formula, space group, system, method, remark, result, experiment
orthorhombic Pb3SrTe4, #65, "strontium-site lanthanum (LaSr), 1 in 4", r2SCAN meta-GGA, -, calculated maximum gap around the Fermi energy 1.357 eV; calculated energy gap between occupied and unoccupied states 0.000 eV, -
monoclinic Pb7STe6, #12, "neutral missing lead atom (VPb) (site 3 of 4), 42-atom cell", r2SCAN meta-GGA, -, average outward displacement of the defect's nearest neighbors 0.138 angstrom; maximum host-atom displacement 0.285 angstrom, -
tetragonal Al2CuPtRu2, #123, "(110)-oriented surface, 4.3 Å film", HSE06 hybrid DFT, doubtful: it includes the strain energy of another functional's geometry, E_surf 1.83 J m⁻², -
Sr3Zn2Ga, P-3m1, -, MACE-MPA-0 (machine-learned potential), -, B0 28 GPa, -
tetragonal AlPt3, #127, "platinum-site chromium (CrPt) (site 1 of 3), 1 in 24", DFT (PBEsol), -, energy of substitution 0.67 eV, -
hexagonal Mo3NiRu2, #187, -, DFT-LDA, -, electronic density of states near the Fermi level (within about 0.2 eV) 0.868 states/eV per atom, -
Cu3Al4, R-3m, "(11-20) surface, 5.6 Å film", r²SCAN+D3(BJ), -, E_surf 1.56 J m⁻², -
monoclinic In2N8Sc3Y3, #10, "neutral missing nitrogen atom (VN) (next to 1 In, 2 Sc and 3 Y), 32-atom cell, from the pure elements", PET-OMat-S (machine-learned potential), -, defect formation enthalpy ΔHf 2.94 eV, -
RhGeO4, Cmmm, "(010) surface, 12.6 Å film", WC, -, work function φ 6.67 eV, -
hexagonal CrNbSi, #189, "(10-10)-oriented surface, 11.4 Å film", HSEsol, -, electronic density of states near the Fermi level (within about 0.2 eV) 0.289 states/eV per atom; spin polarisation near the Fermi level -39.86 %; maximum local spin moment 2.908 Bohr magnetons, -
orthorhombic Ga7Ni5Sc, #44, -, HSE06 hybrid DFT, doubtful: it includes the strain energy of another functional's geometry, formation energy -0.49 eV/atom, -
rhombohedral BaLa2O6Ru, #148, "neutral hydrogen interstitial (H_{i}), 40-atom cell", GAM, -, M_tot per cell 7 Bohr magnetons; maximum local spin moment 1.561 Bohr magnetons, -
tetragonal AsLaRu2Si, #107, "(100)-oriented surface, 12.6 Å film", r²SCAN+SOC, doubtful: it includes the strain energy of another functional's geometry, E_surf 1.82 J m⁻², -
hexagonal InKO2, #194, "(11-20)-oriented surface, 5.0 Å film", DFT (PBEsol), -, E_surf 0.90 J m⁻², -
orthorhombic O6ScY3, #36, "neutral scandium-on-yttrium antisite (ScY) (6-fold site), 40-atom cell", DFT (PBEsol), -, calculated maximum gap around the Fermi energy 3.817 eV; calculated energy gap between occupied and unoccupied states 3.817 eV, -
orthorhombic Ag6AlCu5, #38, "neutral missing copper atom (VCu) (next to 4 Ag and 8 Cu), 36-atom cell, from the pure elements", r²SCAN+rVV10, -, defect formation enthalpy ΔHf 0.76 eV, -
cubic Mn2SiTa, #225, "neutral missing silicon atom (VSi), 32-atom cell, from the pure elements", SOGGA, doubtful: it includes the strain energy of another functional's geometry, defect formation enthalpy ΔHf 5.97 eV, -
tetragonal Co5Nb4Sb5, #82, "niobium-site titanium (TiNb), 1 in 8", HSE06 hybrid DFT, -, calculated energy gap between occupied and unoccupied states 0.000 eV, -
NpP, Fm-3m, "Ta substituting for Np, 1 in 16", DFT (PBEsol), -, electronic density of states near the Fermi level (within about 0.4 eV) 2.760 states/eV per atom; spin polarisation near the Fermi level 82.12 %; M_tot per cell 53.01 Bohr magnetons; maximum local spin moment 3.133 Bohr magnetons, -
B20 AlPd, -, -, DFT-LDA, -, electronic density of states near the Fermi level (within about 0.4 eV) 0.274 states/eV per atom, -
Nb3Mo13, Amm2, "neutral C interstitial, 32-atom cell", MS-B86bl, -, electronic density of states near the Fermi level (within about 0.4 eV) 0.569 states/eV per atom, -
cubic spinel Zn2GeO4, Fd-3m, -, rigid-ion Morse (force field), -, average volume per atom 10.0 A^3/atom, Zn2GeO4 (R-3): volume 13.41 Å³/atom (diffraction)
tetragonal CLaRu2Zn2, #123, -, r2SCAN meta-GGA, -, a-axis lattice constant 4.114 angstrom; lattice parameter c 5.614 angstrom, -
rhombohedral Pd3Se2, #155, "(0001)-oriented surface, 5.2 Å film", optB88-vdW, -, work function φ 5.31 eV, -
monoclinic Al2Ga3InN4P2, #5, -, SevenNet-l3i5 (machine-learned potential), -, polycrystalline longitudinal sound velocity 5.992 km s⁻¹; vt (polycrystal) 3.067 km s⁻¹; elastic Debye temperature θD 417.1 K, -
Ga2NP, P-4m2, -, HSE12s, -, calculated maximum gap around the Fermi energy 1.522 eV; calculated energy gap between occupied and unoccupied states 1.522 eV, -
monoclinic MgO8Sn3Zn4, #6, "oxygen-site fluorine (FO) (site 8 of 8), 1 in 16", rVV10, doubtful: it relaxed to a cell whose proportions differ from the given one's by over 8%, M_tot per cell 0.611 Bohr magnetons; maximum local spin moment 0.026 Bohr magnetons, -
chalcopyrite zinc germanium arsenide, -, "arsenic-site chlorine (ClAs), 1 in 16", r²SCAN+rVV10, doubtful: it includes the strain energy of another functional's geometry, energy of substitution 0.73 eV, -
tetragonal Co2Ga3Ni, #123, "(110)-oriented surface, 5.9 Å film", r²SCAN+rVV10, -, electronic density of states near the Fermi level (within about 0.2 eV) 0.806 states/eV per atom, -
SnSi8C, Cm, -, r2SCAN meta-GGA, -, VRH shear modulus G 66.79 GPa; modulus of elasticity (Hill average) 163.1 GPa; polycrystalline Poisson's ratio ν (Hill average) 0.221; empirical Vickers hardness estimate 10.09 GPa; polycrystalline longitudinal sound velocity 7.766 km s⁻¹; vt (polycrystal) 4.646 km s⁻¹, -
tetragonal CaLa9Y2, #123, "neutral calcium-on-lanthanum antisite (CaLa) (site 1 of 4), 24-atom cell, from the pure elements", PET-OMAD-S (machine-learned potential), -, defect formation enthalpy ΔHf -0.35 eV, -
orthorhombic HfTiO4 (hafnium titanate), #30, "titanium-site scandium (ScTi), 1 in 4", SCAN+rVV10, doubtful: it includes the strain energy of another functional's geometry, energy of substitution 1.73 eV, -